Task: estimate the DFT-HSE06 result for monoclinic HgCd4O5 (C2/m).
Answer: computed smallest valence-to-conduction band separation at the same k-point 0.62 eV, computed band-gap energy (incl. SOC) 0.25 eV and computed min. direct gap (incl. SOC) 0.59 eV

Task: estimate the DFT-HSE06 result for PbMnCl4 (I41/amd).
Answer: computed smallest valence-to-conduction band separation at the same k-point 4.61 eV and computed band-gap energy (incl. SOC) 3.90 eV

Task: estimate the GW (G0W0@r2SCAN) result for T2-MgAl2C2.
Answer: computed smallest valence-to-conduction band separation at the same k-point 4.10 eV, quasiparticle weight at the valence band maximum 0.78 and quasiparticle renormalization factor Z at the CBM 0.81

Task: estimate the DFT-HSE06 result for monoclinic CdCrF5 (C2/c).
Answer: computed smallest valence-to-conduction band separation at the same k-point 5.17 eV

Q: What does DFT-HSE06 give for Tl8HgO4 (C2/m)?
A: The computed smallest valence-to-conduction band separation at the same k-point is 0.76 eV and the computed band-gap energy (incl. SOC) is 0.00 eV.

Task: estimate the DFT-HSE06 result for orthorhombic RbLaHgTe3 (Cmcm).
Answer: computed smallest valence-to-conduction band separation at the same k-point 1.75 eV, computed band-gap energy (incl. SOC) 1.51 eV and computed min. direct gap (incl. SOC) 1.51 eV

Q: What does DFT-HSE06 give for rhombohedral barium metastannate (R-3)?
A: The computed smallest valence-to-conduction band separation at the same k-point is 4.81 eV, the computed band-gap energy (incl. SOC) is 4.41 eV and the computed min. direct gap (incl. SOC) is 4.80 eV.
When BaSnO3 (cubic perovskite, Pm-3m) is measured, the smallest direct gap is 3.57 eV (single crystal, 300 K, STEM-EELS). When BaSnO3 (perovskite, Pm-3m) is measured, the band gap is 3.1 eV.

Q: What does r2SCAN+U give for orthorhombic Sc2InPuO8 (Cmmm)?
A: The computed smallest valence-to-conduction band separation at the same k-point is 1.70 eV and the computed band-gap energy (incl. SOC) is 1.42 eV.

Task: estimate the DFT-HSE06 result for triclinic C12H12Na2O14Rb2 (P-1).
Answer: computed smallest valence-to-conduction band separation at the same k-point 6.52 eV and computed band-gap energy (incl. SOC) 6.48 eV

Task: estimate the DFT-HSE06 result for monoclinic In5AtBr4 (C2/m).
Answer: computed smallest valence-to-conduction band separation at the same k-point 1.23 eV, computed band-gap energy (incl. SOC) 0.93 eV and computed min. direct gap (incl. SOC) 1.04 eV

Q: What does DFT-HSE06 give for C9H17NO4 (P21)?
A: The computed smallest valence-to-conduction band separation at the same k-point is 6.81 eV and the computed band-gap energy (incl. SOC) is 6.81 eV.

Q: What does DFT-HSE06 give for monoclinic Na5AcO4 (C2/m)?
A: The computed smallest valence-to-conduction band separation at the same k-point is 3.53 eV, the computed band-gap energy (incl. SOC) is 3.46 eV and the computed min. direct gap (incl. SOC) is 3.48 eV.

Task: estimate the DFT-HSE06 result for Cs2CdCl2F2 (I4/mmm).
Answer: computed smallest valence-to-conduction band separation at the same k-point 5.53 eV and computed band-gap energy (incl. SOC) 5.32 eV

Q: What does DFT-HSE06 give for triclinic C14H13N3O2S (P-1)?
A: The computed smallest valence-to-conduction band separation at the same k-point is 3.35 eV and the computed band-gap energy (incl. SOC) is 3.35 eV.

Q: What does DFT-HSE06 give for trigonal CsLiPtBr6 (P312)?
A: The computed smallest valence-to-conduction band separation at the same k-point is 2.84 eV, the computed band-gap energy (incl. SOC) is 2.69 eV and the computed min. direct gap (incl. SOC) is 2.73 eV.

Task: estimate the DFT-HSE06 result for monoclinic CsBaAsSe4 (P21/m).
Answer: computed smallest valence-to-conduction band separation at the same k-point 1.79 eV and computed band-gap energy (incl. SOC) 1.79 eV